Calculated properties

With DFT (PBEsol), we obtain for Ta3CN2 (space group Imm2, no. 44) a heat of formation of -1.01 eV atom⁻¹.
With DFT (LDA), we obtain for CaFe2ZrO6 (space group R3, no. 146) a largest local magnetic moment (spin contribution) of 3.582 Bohr magnetons.
Calculations on FeCoW2O8 (space group P2) (+3% biaxial strain in the (001) plane, other dimensions held) with DFT (PBE) yield a mean distance to the closest neighbouring atom of 1.914 Å, a shortest Co–X distance (X in the first shell) of 2.108 Å and a longest Co–neighbour distance in the first coordination sphere of 2.269 Å.
Calculations on SiO2 (space group I41/amd, no. 141) with DFT (r2SCAN) yield a heat of formation of -2.81 eV atom⁻¹. In the lab, SiO2 (amorphous, glass) shows a formation enthalpy of -903.49 kJ/mol.
With PET-OMAD-S (machine-learned potential), we obtain for an isolated sheet of SnO (uniaxial strain of +2.4% parallel to the shortest primitive vector) a strain energy E_s of 0.000 meV/atom and a σ_2D (uniaxial, tensile positive) of 0.029 N/m.
With DFT (PBE), we obtain for SrY2SnO6 (space group R32) (remark: without LO-TO splitting) a top zone-centre optical mode of 644 1/cm.
Calculations on Li3N (space group P6/mmm) (+1% uniaxial strain along [0001], other dimensions held) with DFT (PBEsol) (remark: doubtful) yield a static relative permittivity of 10.9. When unstrained Li3N (P6/mmm) is measured, the static permittivity is 6 (along c, infrared reflectivity).
With DFT (PBE), we obtain for InAlNSb (space group R3m, no. 160) a density of states within about 0.2 eV of the Fermi energy of 0.246 states/eV per atom.
Calculations on Sc4Ni7Si2 (space group Pbam, no. 55) with DFT (PBE) yield a volume of 14.0 Å³ per atom.
With DFT (r2SCAN), we obtain for Sn3Ge7C2 (space group Cm) (remark: doubtful) a density of states within about 0.4 eV of the Fermi energy of 0.123 states/eV per atom.
With DFT (LDA), we obtain for wurtzite MgTe (+2% equibiaxial strain in (0001)) a strain energy E_s of 4.696 meV/atom and a half-trace of the in-plane stress tensor (compression negative) of 1.177 GPa.
With DFT (PBEsol), we obtain for B2 NiAl (+1.6% equibiaxial strain in (111)) a min. optical phonon freq. at Γ (imag. as negative) of 277.7 1/cm.
With DFT (PBEsol), we obtain for Cu3Zn2Al5 (space group Cm, no. 8) ([001] axis strained uniaxially by +1.2%) a longest Zn–neighbour distance in the first coordination sphere of 2.787 Å and an average Poisson strain of -0.434 %.
With DFT (PBEsol), we obtain for FeCo2Cu (space group P4/mmm) a net spin moment of 1.48 μB/atom.
With r²SCAN+rVV10, we obtain for BP (space group P63/mmc, no. 194) a volume of 16.2 Å³ per atom. In experiments on BP (F-43m), the volume is 11.68 Å³/atom (diffraction).
With rigid-ion Morse (force field), we obtain for SiGe3O8 (space group Pmmm) a ΔE relative to the Immm configuration of 1.025 meV/atom.
With DFT (r2SCAN), we obtain for YTaO4 (space group Pbcn, no. 60) a calculated E_g^dir of 3.857 eV. When YTaO4 (C2/c) is measured, the band gap is 5.0 eV (transmittance).
Calculations on Hf5CN4 (space group R-3m, no. 166) with revPBE yield a calculated VBM–CBM gap of 0.00 eV.
Calculations on LiAgSnSb2 (space group P-4m2) with WC yield a density of states within about 0.2 eV of the Fermi energy of 0.168 states/eV per atom, a Voigt–Reuss–Hill shear modulus of 14.48 GPa, a Hill-averaged Young's modulus of 39.46 GPa, a second-order elastic constant C11 of 71.18 GPa, a second-order elastic constant C12 of 40.86 GPa and a second-order elastic constant C13 of 39.60 GPa.
With PET-OMat-S (machine-learned potential), we obtain for HgMgSeTe (space group Pmm2, no. 25) a min. optical phonon freq. at Γ (imag. as negative) of 28.12 1/cm.
With DFT (PBE), we obtain for V2Mo2SSe7 (space group P3m1, no. 156) a net spin moment of 0.14 μB/atom.
With DFT (LDA), we obtain for PbMg4SeTe4 (space group R3m, no. 160) an average electron effective mass of 0.65 m_e.
With HSE06@PBE, we obtain for a sheet of AlN a calculated VBM–CBM gap of 4.05 eV.
Calculations on Al4Sb3N (space group P-43m, no. 215) with DFT (r2SCAN) (remark: without LO-TO splitting) yield a top zone-centre optical mode of 475 1/cm.